Formula & Symmetry & System & Method & Remark & Result & observed \\
\hline
AgTaF6 (silver hexafluorotantalate) & P4_2/mcm & - & r²SCAN & - & formation energy -2.98 eV atom⁻¹ & - \\
red zinc diphosphide & - & - & evGW0 from r2SCAN & - & minimum direct band gap (evGW0) 2.48 eV & smallest direct gap 2.46 eV (optical spectra) \\
Sm4Re3Al5 & P2_1 & - & r²SCAN & 4f moments left out & total magnetic moment per atom 0.00 μ_B/atom & - \\
Mg3W2TeO12 & P2/c & - & HSE06 & - & volume 11.0 Å3/atom & - \\
Ni3GaGe2Si3 & Imm2 & - & revTPSS & - & total magnetic moment per atom 0.00 μ_B/atom & - \\
ThCu2Ge2 & I4/mmm & - & r²SCAN & - & formation energy -0.52 eV atom⁻¹ & - \\
K6ZnAs2Te & R-3m & - & r2SCAN+rVV10 & - & formation energy -0.76 eV atom⁻¹ & - \\
BeB12H12 & C2/m & - & r2SCAN+rVV10 & - & EST (hole) 0.37 eV; STH level depth 1.01 eV & - \\
Ge4Se7F2 & C2 & (001) surface & band alignment in G0W0 (on r2SCAN's bands) & - & G₀W₀ ionization energy (IE) of the lowest-energy facet 8.42 eV; electron affinity from one-shot GW 5.73 eV & - \\
Li3SrMnN3 & R-3 & - & r²SCAN & - & shear modulus 65 GPa; E 155 GPa & - \\
Y4Bi3As & P4/nmm & - & r²SCAN & - & formation energy -1.27 eV atom⁻¹ & - \\
Ni6GeB2 & Immm & - & r²SCAN & - & total magnetic moment per atom 0.00 μ_B/atom & - \\
Nb6O & Fddd & (012) surface & PBEsol & - & surface formation energy 2.46 J m⁻² & - \\
CsLuSc2Zr2N6 & P-3m1 & - & r²SCAN & - & formation energy -1.77 eV atom⁻¹ & - \\
La2Be2O5 (BEL) & C2/c & - & r²SCAN & - & volume 11.4 Å3/atom & - \\
Ta14Nb8HgBi4 & P4/mmm & - & r²SCAN & - & total magnetic moment per atom 0.00 μ_B/atom & - \\